Computed values

[PBEsol] GeMg4O5 (I4/mmm, #139): volume = 10 Å³ per atom
[r2SCAN] ZrIr7 (Fm-3m, #225), ε_[110] = -2%, uniaxial: volume = 15 Å³ per atom
[HSE06] CuAuSn (I4/mmm, #139), (001) plane strained biaxially by +1%: volume = 18 Å³ per atom
[PBEsol] wurtzite-stannite copper zinc tin sulphide: volume = 19 Å³ per atom [expt.: Cu2ZnSnS4 (I-4): volume = 20.02 Å³/atom (293 K, diffraction)]
[PBEsol] ZrTi2PtSi4 (Pm, #6), (001) plane strained biaxially by +1.6%: volume = 15 Å³ per atom
[rVV10] C20H8N2S4 (P2_1/c, #14): volume = 12 Å³ per atom [expt.: volume = 11.75 Å³/atom (173 K, diffraction)]
[PBEsol] MgPd3Cu2 (P-3m1, #164), (10-10) plane strained biaxially by +3%: volume = 14 Å³ per atom
[GFN1-xTB (tight binding)] PbSi4C5 (Cm, #8): volume = 12 Å³ per atom